PET-OMAD-S (machine-learned potential) predicts that CaZrIr4 in F-43m (1 + 1 superlattice) has an average volume per atom of 16.9 Å^3/atom. GGA-PBE predicts that B1 hafnium(III) nitride has an average volume per atom of 11.7 Å^3/atom. When it is measured, the volume is 11.53 Å³/atom (diffraction). GGA-PBE gives Co2 Rh2 Ru2 Ta1 Ti1 in No. 47 (SL with (m, n) = (1, 1)) an average volume per atom of 13.7 Å^3/atom. GGA-PBEsol predicts that ZrSnGeSiO8 in Pm (1 + 1 superlattice) has an average volume per atom of 10.5 Å^3/atom. GGA-PBE predicts that Ge2 Ni1 Pt1 in No. 26 has an average volume per atom of 15.3 Å^3/atom. rev-vdW-DF2 gives Pt1 S2 Se2 Sn1 in No. 8 (SL with (m, n) = (1, 1)) an average volume per atom of 22.5 Å^3/atom. GGA-PBEsol gives B1 chromium(III) nitride (remark: not the ground state) an average volume per atom of 8.3 Å^3/atom. Measurements on it find a volume of 8.92 Å³/atom (diffraction). PET-OMAD-S (machine-learned potential) predicts that Li1 Mg1 in No. 187 (SL with (m, n) = (3, 3)) has an average volume per atom of 21.4 Å^3/atom. Stillinger-Weber (force field) predicts that hexagonal cadmium monosulfide has an average volume per atom of 24.8 Å^3/atom. Experiment gives CdS (P63mc) a volume of 25.12 Å³/atom (diffraction). GGA-PBEsol predicts that C3 Hf1 Si2 in No. 186 has an average volume per atom of 12.0 Å^3/atom. LDA predicts that zinc-blende GaAs in F-43m has an average volume per atom of 22.3 Å^3/atom. Measurements on it find a volume of 22.59 Å³/atom (diffraction). GGA-PBEsol gives La3 Sc1 in No. 44 an average volume per atom of 31.6 Å^3/atom.